Computed values

r2SCAN predicts that La8Co4Au in C2/m has a V/N of 29 Å3/atom.
r2SCAN predicts that Ba2Pt3CuSn4 in P-4m2 has a V/N of 24 Å3/atom.
r²SCAN+U+rVV10 predicts that AgBr6K2Mn in C2/m has a V/N of 29 Å3/atom.
r2SCAN predicts that Ag2Ga5Al5 in C2/m has a V/N of 17 Å3/atom.
r2SCAN predicts that Sc2Ru3Si4 in C2/c has a V/N of 15 Å3/atom. When Sc2Ru3Si4 (C2/c) is measured, the volume is 14.74 Å³/atom (293 K, diffraction).
r²SCAN+rVV10 gives NaAgNpBr6 in P-31c a V/N of 30 Å3/atom.
r2SCAN gives FeGaIrTi in F-43m a V/N of 13 Å3/atom.
r2SCAN predicts that La3Ag3Zn in C2/m has a V/N of 27 Å3/atom.